Simulation summary

Compound  Symmetry  Case  expt.  Method  Remark  Result
ZrTa2Nb3  P4/mmm, no. 123  -  -  SevenNet-0 (machine-learned potential)  without LO-TO splitting  highest zone-center phonon 145 cm-1
ordered Zn0.5Cd0.5AlAsO  P2_1, no. 4  -  -  LDA  -  computed band gap 0.44 eV
LiFeF6  P312  -  -  r2SCAN  doubtful  hole mass (harmonic mean over directions) 4.510 m_e
BeCu2Cl4  I-42m, no. 121  -  -  LDA  -  electron effective mass 0.35 m_e
SrSnP2O8  C2/m  -  -  HLE17  doubtful  hole mass (harmonic mean over directions) 2.507 m_e
alpha-calcium metal  -  +3% uniaxial deformation along [111], cell otherwise fixed  unstrained Ca (fcc, Fm-3m): resistivity = 3.6 μΩ cm (295 K)  r2SCAN  -  resistivity at 300 K 5.6 μΩ cm
ZrAu2CuZn2  C2/m, no. 12  -  -  MS1  -  density of states within about 0.4 eV of the Fermi level 0.493 states/eV per atom
PtCuZn4  C2/m, no. 12  -  -  r2SCAN  -  mean distance from the Pt site to its 12 nearest neighbours 2.675 Å
BeCu4S4Te  R3m  -  -  PBEsol  -  formation energy -0.33 eV/atom
Sc6Ni2RuIr3  C2/m, no. 12  -  -  r2SCAN  -  volume 16.2 Å³/atom
CdTe (cadmium(II) telluride)  P6_3/mmc, no. 194  -  CdTe (F-43m): volume = 34.01 Å³/atom (diffraction)  PBEsol  -  volume 27.4 Å³/atom
ScRhAu2  I4/mmm  -  -  r2SCAN  -  resistivity times mean free path, ρλ (in the basal plane) 30.90 10⁻¹⁶ Ω m²; resistivity times mean free path, ρλ (along c) 14.98 10⁻¹⁶ Ω m²
Pb2Hg4Se3S3  P1  +3% biaxial strain in the (001) plane  -  GW (G₀W₀@HSE06)  -  computed band gap 2.30 eV
ordered SrLaNa0.5Li0.5SSe2  Amm2, no. 38  -  -  PET-OMat-S (machine-learned potential)  -  elastic Debye temperature 180.7 K
ordered Mg0.4Cd0.6S  R-3m, no. 166  -2% biaxial strain parallel to (10-10)  -  PBEsol  doubtful  mean electronic relative permittivity 7.548; long-wavelength refractive index (mean over directions) 2.747
CsGaPH  P3m1, no. 156  -  -  r²SCAN+D4  -  hole mass (harmonic mean over directions) 0.685 m_e
anatase TiO2  I41/amd  +4.5% shear strain between [001] and [100]  unstrained TiO2 (anatase, I41/amd): electronic permittivity = 6.25 (single crystal, from square of refractive index), refractive index = 2.554 (at 589 nm)  r²SCAN+D3(BJ)-ATM  -  mean electronic relative permittivity 6.015; long-wavelength refractive index (mean over directions) 2.453
AgBC4P2N2  Cmm2, no. 35  -  -  MS0  -  formation energy 0.62 eV/atom
AgCdAlSe3  Cm  -  -  HSE12  -  computed smallest direct gap 1.700 eV
YZrCu2Ge2  P-6m2  -  -  PBEsol  -  bulk modulus 115 GPa
ZrNbAs  I4/mmm, no. 139  +0.8% biaxial strain parallel to (001)  -  HISS  -  lowest optical phonon at the zone centre (negative if imaginary) 117.5 cm⁻¹
Ta2CSn  R-3m, no. 166  -  -  MACE-MPA-0 (machine-learned potential)  without LO-TO splitting  highest zone-center phonon 514 cm-1
Y3CuO6  P2/m, no. 10  -  -  MS-PBEl  -  electron effective mass 1.43 m_e
ordered Rb0.5Na0.5AgSe  P-3m1, no. 164  -  -  PBEsol  -  bulk modulus 34 GPa